Computed values

PET-OMat-S (machine-learned potential) gives Sn2Cu3Ag3 (space group Pmm2, no. 25) (-1% biaxial strain in the (001) plane) an E_strained − E_unstrained of 0.768 meV/atom and a half-trace of the in-plane stress tensor (compression negative) of -0.714 GPa.
GLLB-SC gives ZnCd3Te2Se2 (space group Amm2, no. 38) (-3.6% uniaxial strain along [001], other dimensions held) an electron band mass of 0.10 mₑ.
PBE+D3 predicts that rock salt sodium fluoride has a theoretical minimum direct band gap of 6.207 eV. Experiment gives it an optical gap of 10.71 eV.
HSE06@PBE predicts that AlGaO3 (space group Cm, no. 8) (-1.6% biaxial strain in the (001) plane) has a theoretical minimum direct band gap of 5.077 eV. In experiments on AlGaO3 (alloy, R-3c), the band gap is 6.45 eV (film, XPS energy-loss onset).
rigid-ion Morse (force field) gives dicalcium silicate (space group P2_1/c, no. 14) (-1.5% uniaxial strain along [100]) an E_strained − E_unstrained of 1.153 meV/atom and a σ_uniaxial (tensile > 0) of -1.756 GPa.
PET-OMat-S (machine-learned potential) gives Pt2ThGe2 (space group P4/nmm, no. 129) (-1% biaxial strain in the (001) plane) an atomic volume of 19.3 Å³ per atom.
rev-vdW-DF2 gives WNbAsP3 (space group Cm, no. 8) (+2.4% biaxial strain in the (001) plane, other dimensions held) a density of states N(E) averaged over approximately E_F ± 0.2 eV of 0.479 states/eV per atom, an E_strained − E_unstrained of 19.83 meV/atom and a half-trace of the in-plane stress tensor (compression negative) of 7.500 GPa.
PBE+U gives Ni2N2O7 (space group C2/m, no. 12) an enthalpy of formation of -0.49 eV atom⁻¹.
GW (G₀W₀@PBE) predicts that zirconium titanate (space group F-43m, no. 216) has a theoretical band gap of 6.23 eV. When ZrTiO4 (alloy, Pbcn) is measured, the band gap is 3.65 eV (diffuse reflectance at room temperature).
PBEsol predicts that a sheet of In3Ga3Se2STe3 has an a of 6.890 angstrom, an average nearest-neighbor distance ⟨d_NN⟩ of 2.578 angstrom and a thickness t measured between outermost atomic centres of 5.260 angstrom.
PBE gives galena (lead(II) sulfide) (space group Fm-3m, no. 225) an a of 6.009 angstrom, a volumetric mass density of 7.325 g/cc, an average nearest-neighbor distance ⟨d_NN⟩ of 3.004 angstrom, a shortest Pb–X distance (X in the first shell) of 3.004 angstrom and a longest Pb bond length in the first coordination shell of 3.004 angstrom. As measured, it has a = 5.94 Å (300 K) and a density of 7.58 g/cm³ (galena, specific gravity).
WC predicts that a sheet of Hf3ZrSe8 (+1.5% biaxial strain in its plane) has a VBM depth below vacuum of 5.70 eV.
PBEsol predicts that Ti2ZrHfO8 (space group Pm, no. 6) has an electron band mass of 0.98 mₑ.
HSE06@PBE predicts that SnGe4SiN8 (space group Pm, no. 6) (-2.4% uniaxial strain along [100], other dimensions held) has a theoretical band gap of 3.48 eV.
PBEsol predicts that scandium tantalate (space group P-4m2, no. 115) (remark: doubtful) has an electron band mass of 0.64 mₑ.
PBEsol gives Ni2Sc (space group Fd-3m, no. 227) an atomic volume of 13.2 Å³ per atom. Experiment gives it a volume of 13.84 Å³/atom (diffraction).
WC predicts that TaHfC2 (space group R-3m, no. 166) has a density of states N(E) averaged over approximately E_F ± 0.2 eV of 0.280 states/eV per atom and an average v_F of 7.484 10⁵ m/s.
PBE gives hexagonal dinickel silicide a density of states N(E) averaged over approximately E_F ± 0.2 eV of 0.556 states/eV per atom.
MACE-MPA-0 (machine-learned potential) predicts that thallium gallium diselenide (space group I222, no. 23) has an enthalpy of formation of -0.35 eV atom⁻¹.
PBEsol gives Pb5S4Se (space group I4/mmm, no. 139) (at 6 GPa) an atomic volume of 24.0 Å³ per atom.
r²SCAN+D3(BJ) gives Ti4HfS3Se7 (space group P3m1, no. 156) (+2.4% biaxial strain in the (0001) plane) an out-of-plane strain normal to (0001) of -1.531 %.
SevenNet-l3i5 (machine-learned potential) gives rock-salt SiC (space group Fm-3m) a Debye temperature derived from elastic moduli of 1117 K. In experiments on SiC (3C, F-43m), the Debye temperature is 1200 K.
PBEsol gives Pt2FeCuF12 (space group P-1, no. 2) (-1.5% uniaxial strain along [100]) a largest single-site spin moment (m_max) of 3.885 Bohr magnetons, an E_strained − E_unstrained of 0.619 meV/atom and a σ_uniaxial (tensile > 0) of -0.459 GPa.
PBEsol predicts that a two-dimensional crystal of Hf2Se3S (-0.8% uniaxial strain along a shortest lattice vector) has an a of 3.656 angstrom, a unit-cell parameter b of 6.376 angstrom, an average nearest-neighbor distance ⟨d_NN⟩ of 2.591 angstrom, a thickness t measured between outermost atomic centres of 3.199 angstrom, a shortest Se–X distance (X in the first shell) of 2.647 angstrom and a longest Se bond length in the first coordination shell of 2.664 angstrom.
GFN1-xTB (tight binding) gives In2PAs (space group I-42d, no. 122) (+1% uniaxial strain along [001]) an E_strained − E_unstrained of 0.314 meV/atom and a σ_uniaxial (tensile > 0) of 0.369 GPa.
vdW-DF-cx predicts that cubic BTO (space group Pm-3m, no. 221) (+1.5% shear strain between [001] and [110]) (remark: doubtful) has a directionally averaged hole effective mass (harmonic mean) of 1.115 mₑ.
WC gives LiCsClBr (space group R3m, no. 160) a min. optical phonon freq. at Γ (imag. as negative) of 66.05 1/cm.
LDA gives Cu6SbAsS8 (space group Pm, no. 6) (+2.4% biaxial strain in the (100) plane) a density of states N(E) averaged over approximately E_F ± 0.4 eV of 0.368 states/eV per atom.
LDA predicts that AlSc2N3 (space group C2/m, no. 12) (-4.5% uniaxial strain along [100]) has a theoretical band gap of 0.16 eV.
PET-MAD-S 1.6 (machine-learned potential) predicts that Zn2GeSiN4 (space group Pc, no. 7) (+3% biaxial strain in the (010) plane, other dimensions held) has an E_strained − E_unstrained of 26.36 meV/atom and a half-trace of the in-plane stress tensor (compression negative) of 12.29 GPa.
r2SCAN gives perovskite sodium zinc fluoride (-1.5% biaxial strain in the (001) plane) an atomic volume of 11.4 Å³ per atom. In experiments on unstrained NaZnF3 (Pnma), the volume is 11.72 Å³/atom (293 K, diffraction).
PBE predicts that AlGa2N3 (space group P3m1, no. 156) (+2.25% shear strain between [1-100] and [0001]) has an electron band mass of 0.19 mₑ.